Simulation summary

1. Al8P4Sb3As (R3m): HSE06 computed maximum gap around the Fermi energy 1.236 eV, computed E$_{gap}$ (HOMO-LUMO) 1.236 eV
2. trigonal Cd$_{5}$ZnTe$_{6}$ (P3m1): PBE computed maximum gap around the Fermi energy 0.841 eV, computed E$_{gap}$ (HOMO-LUMO) 0.841 eV
3. rhombohedral In$_{3}$GaS$_{6}$ (R3), Ge$_\text{In}$ defect (site 3 of 3), substituted fraction x = 1/9: PBE0 (remark: doubtful) computed maximum gap around the Fermi energy 0.493 eV, computed E$_{gap}$ (HOMO-LUMO) 0.000 eV, total spin moment per cell 0.500 Bohr magnetons, largest on-site spin moment 0.111 Bohr magnetons
4. YNbO4 (P21), neutral Nb vacancy, 24-atom cell: HSE06@PBE computed maximum gap around the Fermi energy 3.045 eV, computed E$_{gap}$ (HOMO-LUMO) 3.045 eV, total spin moment per cell 1 Bohr magnetons, largest on-site spin moment 0.370 Bohr magnetons; vs measured: undoped YNbO4 (monoclinic fergusonite, C2/c): band gap = 4.55 eV (powder, UV-vis diffuse reflectance)
5. CuPt-ordered InGaAs$_{2}$, V$_\text{As}$[0] defect (next to 1 Ga and 3 In), cell size N$_{atoms}$ = 28: MS2 computed maximum gap around the Fermi energy 0.724 eV, computed E$_{gap}$ (HOMO-LUMO) 0.000 eV; vs measured: Ga0.5In0.5As (alloy): band gap = 0.8 eV (polycrystal, 100 K, direct, n = 5e16 to 2.5e18 cm-3, photoconductivity)
6. Sc2In2AlN5 (R3m): PBEsol computed maximum gap around the Fermi energy 0.933 eV, computed E$_{gap}$ (HOMO-LUMO) 0.933 eV
7. orthorhombic Hf$_{2}$ZrTiO$_{8}$ (Pmm2), F$_\text{O}$ defect (site 2 of 6), substituted fraction x = 1/16: HSE06 computed maximum gap around the Fermi energy 3.417 eV, computed E$_{gap}$ (HOMO-LUMO) 1.961 eV, total spin moment per cell 1 Bohr magnetons, largest on-site spin moment 0.872 Bohr magnetons
8. trigonal GaBN$_{2}$ (P3m1), B$_\text{Ga}$[0] defect, cell size N$_{atoms}$ = 36: LDA computed maximum gap around the Fermi energy 3.435 eV, computed E$_{gap}$ (HOMO-LUMO) 3.435 eV
9. rhombohedral Pb$_{2}$SnTiO$_{6}$ (R3m): rVV10 computed maximum gap around the Fermi energy 2.627 eV, computed E$_{gap}$ (HOMO-LUMO) 2.627 eV
10. cubic MnRh$_{2}$O$_{4}$ (Fd-3m), V$_\text{O}$[0] defect, cell size N$_{atoms}$ = 28: PBEsol computed maximum gap around the Fermi energy 0.358 eV, computed E$_{gap}$ (HOMO-LUMO) 0.358 eV
11. NaInS2 (R-3m): PBE computed maximum gap around the Fermi energy 1.866 eV, computed E$_{gap}$ (HOMO-LUMO) 1.866 eV; vs measured: band gap = 2.3 eV
12. orthorhombic HfTi$_{3}$O$_{8}$ (C222), Xe$_\text{i}$[0] defect, cell size N$_{atoms}$ = 36: mBJ computed maximum gap around the Fermi energy 3.216 eV, computed E$_{gap}$ (HOMO-LUMO) 3.216 eV